DFT results

r2SCAN meta-GGA gives Fe2Co2Pd [R3m] a density of 9.033 g/cm³, a mean distance to the nearest neighbour of 2.506 Å, a lattice constant a of 2.641 Å, a lattice constant c of 30.66 Å and a mean distance from the Pd site to its 12 nearest neighbours of 2.649 Å.
DFT (PBEsol) gives CuAgO [Cmme] (uniaxial strain ε = +1% along [001]) (remark: without LO-TO splitting) a highest zone-center phonon of 677 cm-1.
SevenNet-0 (machine-learned potential) gives SnTiBa2O6 [P4/mmm] (uniaxial strain ε = +1.2% along [001]) a volume of 14.0 Å³/atom.
PBE+rVV10L gives a two-dimensional crystal of WNbTe4 a work function of 4.97 eV.
DFT (PBE) gives Zn5Ge [R32] (+0.75% biaxial strain in the (0001) plane) a mean in-plane stress, positive in tension of 0.973 GPa.
Experimentally, CdCO3 (R-3c) has a volume of 11.39 Å³/atom (diffraction). DFT (PBE) gives otavite (CdCO3) [R-3c] a volume of 12.1 Å³/atom.
In the lab, FeBiO3 (perovskite) shows a saturation moment per atom of 0.01 μB (in a saturating field, 5 K, weak ferromagnetism of canted antiferromagnet, epitaxial film, SQUID magnetometry). DFT (PBE) predicts that cubic FeBiO3 has a magnetic moment of 0.58 μB/atom.
DFT (PBE) predicts that L12 ScPd3 [Pm-3m] (on the lattice of LuPd3) has a bulk modulus of 107 GPa.
optB88-vdW gives hexagonal BN (uniaxially strained by +3% along [0001], zero transverse strain) an electron effective mass of 0.54 m_e.
DFT (PBE) gives CoFe3B2 [Fmm2] a density of states within about 0.2 eV of the Fermi level of 0.733 states/eV per atom, a spin polarisation near the Fermi level of -16.47 % and a largest spin moment on one atom of 1.924 μB.
r2SCAN meta-GGA predicts that Mo2Ta2CN3 [C2/m] has a density of states within about 0.2 eV of the Fermi level of 0.207 states/eV per atom.
DFT (PBE) predicts that Sn2GeSiO8 [C2] has an electron effective mass of 0.49 m_e.